roubaultite (Cu2U3O8(CO3)2(OH)2·4H2O): calculated and measured properties

Volume. Calculations give 11.07 Å³/atom with r²SCAN+rVV10 and 11.07 Å³/atom with r²SCAN+U+rVV10. Experiment gives 11.38 Å³/atom (diffraction).

Density. Calculations give 4.84 g/cm³ with r²SCAN+rVV10 and 4.85 g/cm³ with r²SCAN+U+rVV10. In the lab it is 4.71 g/cm³ (roubaultite, calculated from unit cell, X-ray).